We ran HSE06 on cubic WBe₄O₇ (space group F4̄3m) and found that its calculated minimum vertical gap between the valence and conduction bands is 4.15 eV and its calculated band-gap energy (incl. SOC) is 4.01 eV.
Measurements on Nb2Cu3O8 (P-1) find a band gap of 2.5 eV (film, 145 nm, 295 K, UV-vis absorption edge). We ran r2SCAN+U on triclinic Nb₂Cu₃O₈ (space group P1̄) and found that its calculated minimum vertical gap between the valence and conduction bands is 1.91 eV and its calculated band-gap energy (incl. SOC) is 1.82 eV.